First-principles data

We ran B3PW91 on ordered Si0.125Ge0.875 (space group P-43m) (-0.5% equibiaxial strain in (001)) and found that its calculated band gap is 1.07 eV. When SnNiPF (space group P4/mmm) is calculated with HSE06, the calculated band gap is 0.00 eV. When wurtzite BeSe is calculated with rSCAN, the calculated band gap is 3.64 eV. Experiment gives BeSe (F-43m) a band gap of 4.0 eV. When Te3MoO12 (space group P4/mmm) is calculated with HSE06, the calculated band gap is 1.53 eV. When SnGe3O8 (space group Cmmm) (-2.4% uniaxial strain along [010]) is calculated with revPBE+D3(BJ), the calculated band gap is 1.16 eV. When Ba4Zr2SnPbO12 (space group I4/mmm) ([110]–[001] shear strain: +2.25%) is calculated with HSEsol, the calculated band gap is 2.64 eV. When PbSiCl6 (space group P312) ([11-20]–[0001] shear strain: +2.25%) is calculated with GW (G₀W₀@PBE), the calculated band gap is 5.57 eV. When Cs2Cu2TiSe4 (space group P42/mcm) (under 2 GPa pressure) is calculated with r2SCANh, the calculated band gap is 2.14 eV. We ran revTPSS on MnCoPd6 (space group P4/mmm) and found that its calculated band gap is 0.00 eV. We ran r²SCAN on Mn2CoPt (space group P4/mmm) (in the Mn2CoNi lattice) and found that its calculated band gap is 0.00 eV. We ran PBEsol on Na2Zn2CSe (space group P4mm) (+3% uniaxial strain along [110]) and found that its calculated band gap is 0.43 eV. When Tl (space group Im-3m) is calculated with rev-vdW-DF2, the calculated band gap is 0.00 eV. Experimentally, Tl (hexagonal) has a band gap of 0 eV (metallic, no gap). When Ta2O5 (space group Cmmm) is calculated with PBE, the calculated band gap is 2.22 eV. Experiment gives Ta2O5 (phase not stated) a band gap of 4.0 eV (approximate). We ran B3LYP on ordered Sn0.5Ge0.5Se0.5Te0.5 (space group R3m) (+3% biaxial strain in (0001), no Poisson relaxation) and found that its calculated band gap is 1.10 eV. We ran PBEsol+D3 on NaLuS2 (space group R-3m) ([1-100]–[11-20] shear strain: +2.4%) and found that its calculated band gap is 1.89 eV. We ran LDA on LaLuO3 (space group P3m1) (in the LaScO3 lattice) and found that its calculated band gap is 4.14 eV. In experiments on unstrained LaLuO3 (perovskite, Pnma), the optical gap is 5.6 eV. We ran PBE on an ultrathin sheet of ZnGeI4 and found that its calculated band gap is 1.74 eV. When inverse spinel MgGa2O4 (space group Imma) is calculated with PBE0@PBE, the calculated band gap is 5.16 eV. We ran PBEsol on GeBi2Sb2Se7 (space group P-3m1) (remark: doubtful: the gap is so narrow that the bands may be crossed or inverted) and found that its calculated band gap is 0.02 eV. When ZrO2 (space group Pca21) (+1.6% uniaxial strain along [001]) is calculated with r2SCAN+rVV10, the calculated band gap is 4.32 eV. In the lab, unstrained ZrO2 (P21/c) shows a band gap of 5.5 eV. When a sheet of GeSb2Te4 is calculated with LDA, the calculated band gap is 0.68 eV. When Sc2AlP3 (space group P-6m2) (under 5 GPa pressure) is calculated with LDA (VWN), the calculated band gap is 0.00 eV. When hexagonal La2O2S (+2.4% equibiaxial strain in (10-10)) is calculated with HSE06@PBE, the calculated band gap is 4.22 eV. We ran r²SCAN on CuW (space group P4/mmm) and found that its calculated band gap is 0.00 eV.